Computed values

Crystal  Space group  System  experiment  Functional  Remark  Result
FeRuSr$_2$O$_6$  C2/m  +1% uniaxial strain along [100], other dimensions held  -  HSE06  doubtful: two programs disagree under PBEsol  largest spin moment on one atom 4.149 μB; energy relative to the unstrained cell 1.138 meV/atom
orthorhombic barium vanadium sulfide  -  -  -  HSE06  -  largest spin moment on one atom 1.171 μB
FePd4Au  Pmmm  spins up-down-up-down  -  r²SCAN  -  largest spin moment on one atom 3.555 μB; energy relative to the parallel start 115.2 meV per Fe atom
SnMnTl$_2$Te$_4$  I$\bar{4}$2m  -  -  rSCAN  -  largest spin moment on one atom 4.283 μB
Cr$_2$Cu$_2$Sr$_2$TeS$_5$  Pm  on the lattice of Ba2Cu2Cr2TeS5  -  HSE06  -  largest spin moment on one atom 3.175 μB
Ni2Mo3O8  P63mc  +2% biaxial strain in the (0001) plane  unstrained Ni2Mo3O8 (hexagonal, polar honeycomb M2Mo3O8 type, P63mc): ordered moment 1.47 μB (single crystal, for Ni, 2 K, single-crystal neutron diffraction)  HSE06  doubtful: a label or description may not fit the structure that was computed  largest spin moment on one atom 1.725 μB
AlCuZr  Imma  -  -  PBEsol+SOC  doubtful: a missing or small moment may come from starting with too little spin, or none  largest spin moment on one atom 0.000 μB
Sr2Fe3O5  Cmmm  spins ferromagnetic  -  HSE06  -  largest spin moment on one atom 3.677 μB